First-principles data

GGA-PBEsol gives ScPd2Zn3 (P4mm, tetragonal) a lowest optical phonon at the zone centre (negative if imaginary) of 87.54 cm⁻¹.

GGA-PBEsol predicts that Ge6SiC (P3m1, trigonal) ((0001)-plane biaxial strain: +0.75%) (remark: without LO-TO splitting) has a highest zone-center phonon of 628 cm⁻¹.

PBE0+SOC predicts that In3GaTe2Se2 (R3m, rhombohedral) has a computed band gap of 0.92 eV.

DFT-LDA gives β-Sn a volume of 26.1 Å³ per atom. In the lab, it shows a volume of 27.05 Å³/atom (diffraction).

r2SCAN meta-GGA predicts that InGa2As3 (C2/m) has a volume of 24.9 Å³ per atom.

r2SCAN meta-GGA predicts that TiV2Mn3 (P4/mmm) (remark: doubtful) has a density of states within about 0.4 eV of the Fermi level of 0.577 states/eV per atom, a spin polarisation near the Fermi level of -25.39 % and a largest spin moment on one atom of 2.683 μB.

HSE06 hybrid DFT gives BaPdSiGe2 (I4mm, tetragonal) ((100)-plane biaxial strain: +3%) a density of states within about 0.2 eV of the Fermi level of 0.315 states/eV per atom, an energy relative to the unstrained cell of 13.69 meV/atom and a mean in-plane stress, positive in tension of 3.139 GPa.

HSE06 hybrid DFT gives SrMgZn2Ge2 (P-3m1) (-1.6% biaxial strain in the (0001) plane) a volume of 20.7 Å³ per atom.

AM05 predicts that PbCl2 (P2_1/m, monoclinic) ((100)-plane biaxial strain: +1.5%) has an energy relative to the unstrained cell of 1.185 meV/atom and a mean in-plane stress, positive in tension of 0.431 GPa.

v2-sregTM predicts that Heusler ZrPd2Al (Fm-3m, cubic) has a density of states within about 0.2 eV of the Fermi level of 0.692 states/eV per atom and a mean Fermi velocity of 3.840 10⁵ m/s.

PET-MAD-S 1.6 (machine-learned potential) gives LuScN2 (R3m) a bulk modulus of 180 GPa.

GGA-PBEsol predicts that Ta5Cr (P4/mmm) has a density of states within about 0.2 eV of the Fermi level of 1.214 states/eV per atom.

HSE06 hybrid DFT gives HfGeO4 (Pmn2_1, orthorhombic) a computed smallest direct gap of 3.970 eV.

optB88-vdW gives Rh3ZnGa2 (P4/mmm, tetragonal) a density of states within about 0.4 eV of the Fermi level of 0.241 states/eV per atom.

optB88-vdW predicts that ordered GaTe0.5Se0.5 (P4mm, tetragonal) has an elastic constant C13 of 20.27 GPa, an elastic constant C33 of 45.80 GPa, an elastic constant C44 of 10.54 GPa, a Poisson's ratio (Hill average) of 0.314, a longitudinal speed of sound in a polycrystal of 3.293 km/s and a transverse speed of sound in a polycrystal of 1.716 km/s.

r2SCAN meta-GGA predicts that MoB2 (P6_3/mmc, hexagonal) (lattice fixed to that of CrB2) (remark: without LO-TO splitting) has a highest zone-center phonon of 1085 cm⁻¹.

DFT-LDA predicts that Mo5Sn (Cmmm, orthorhombic) (remark: doubtful: it includes the strain energy of another functional's geometry) has a formation energy of 0.15 eV per atom.

SG4 gives VTa2NbC4 (Pmmm) a formation energy of -0.60 eV per atom.

GGA-PBEsol predicts that C3Si4Ge7 (R3m, rhombohedral) has an elastic Debye temperature of 479.4 K.

PBEsol0 predicts that SnPbGe3Si3 (Pm, monoclinic) ((001)-plane biaxial strain: -1.6%) has an energy relative to the unstrained cell of 8.682 meV/atom and a mean in-plane stress, positive in tension of -3.631 GPa.

optB88-vdW predicts that ordered Ge0.3Si0.7 (Imm2, orthorhombic) (+1% [010] uniaxial strain) has a computed band gap of 0.46 eV. In experiments on Ge0.3Si0.7 (alloy, amorphous), the optical gap is 1.5 eV (film, hydrogenated (a-Si1-xGex:H)).

GGA-PBEsol predicts that Zn6S2Te3Se (P1, triclinic) has an electron effective mass of 0.11 electron masses.

HSE06 hybrid DFT gives Nb6C3N2 (C2/m) a volume of 11.7 Å³ per atom.

GGA-PBEsol gives RbSr2O6At (R-3, rhombohedral) a static dielectric constant of 9.7.

MS2 predicts that MgIrZn2 (P4/mmm, tetragonal) has a density of states within about 0.2 eV of the Fermi level of 0.406 states/eV per atom and a mean Fermi velocity of 6.701 10⁵ m/s.

HSE06+D3 predicts that PS (C2/c, monoclinic) (at a pressure of 1 GPa) has a lattice constant a of 9.669 Å, a lattice constant b of 8.778 Å, a lattice constant c of 8.693 Å, a density of 2.336 g/cm³, a mean distance to the nearest neighbour of 2.093 Å and a shortest distance from P to its first shell of neighbours of 2.090 Å. As measured, PS (α, C2/c) at ambient pressure has a density of 2.22 g/cm³ (290 K, monoclinic). As measured, PS (C2/c) has a = 9.771, b = 9.047, c = 8.746 Å (X-ray diffraction, on the paper's own axes).

PET-OMAD-S+D3(BJ) (machine-learned potential) predicts that InS (R-3m, rhombohedral) ((0001)-plane biaxial strain: -2%) (remark: without LO-TO splitting) has a highest zone-center phonon of 327 cm⁻¹. As measured, unstrained InS (Pnnm) has a highest zone-centre phonon of 317.6 cm⁻¹ (single crystal, 300 K, Raman scattering).

r2SCAN meta-GGA gives Sc4TiO8 (C2/m, monoclinic) (+1.5% equibiaxial strain in (010), other strain components zero) a mean distance to the nearest neighbour of 2.011 Å, a shortest distance from O to its first shell of neighbours of 1.995 Å and a longest distance from O to its first shell of neighbours of 2.418 Å.

HSE06 hybrid DFT predicts that AlInGa2S4Se2 (P1) (+0.8% uniaxial strain along [010]) has a longest distance from Se to its first shell of neighbours of 2.502 Å and a mean transverse strain of -0.163 %.

HSE06+D3(BJ) predicts that SiGeS3Se (P1, triclinic) has an energy of mixing from Si2S3Se and Ge2S3Se in the Cm structure of 4.907 meV/atom.

PET-OMat-S (machine-learned potential) predicts that Ga5PAsSb3 (R3m, rhombohedral) has a volume of 26.9 Å³ per atom.

GGA-PBEsol predicts that Al3Ni2 (Immm, orthorhombic) ((100)-plane biaxial strain: -2%) has a volume of 12.8 Å³ per atom.